Calculated properties

Crystal	Symmetry	Case	Method	Remark	Result	experiment
rutile SnO₂	P4₂/mnm	on the r2SCAN+rVV10 structure	r²SCAN	of the electrons alone, at long wavelengths	real part of the refractive index 2.02; birefringence 0.0864	refractive index 2.09 (at 589 nm), size of the birefringence 0.098 (cassiterite, at 589 nm)
Cr₅B₃	I4/mcm	-	revPBE	-	site-resolved spin magnetic moment of Cr 0.00 μB	-
γ′-Fe₄N	Pm-3m	-	r²SCAN+D3	-	ΔH_f -0.07 eV/atom	formation enthalpy -2.6 kcal/mol (298 K)
α-Ta₂C	P-3m1	-	r²SCAN	-	ΔH_f -0.70 eV/atom	formation enthalpy -51 kcal/mol (298 K)
defect stannite HgIn₂Te₄	-	on the r2SCAN+rVV10 structure	G₀W₀@r²SCAN	-	calculated lowest direct bandgap 1.38 eV	band gap 0.9 eV (defect stannite, single crystal, 300 K, direct, E perpendicular to c, electroreflectance)
AlB2-type MnB₂	P6/mmm	-	vdW-DF-cx	-	ΔH_f -0.33 eV/atom	formation enthalpy -63.3 kJ/mol (298 K, solution calorimetry)
CsBiGeS₄	P2₁/c	on the r2SCAN+rVV10 structure	mBJ	-	calculated VBM–CBM gap 2.48 eV	CsBiGeS4 (monoclinic): band gap 2.28 eV
xenotime YPO₄	-	-	BLYP	the highest of several in any direction	longitudinal-optical (LO) phonon frequency at the Brillouin zone center 1114 cm-1	-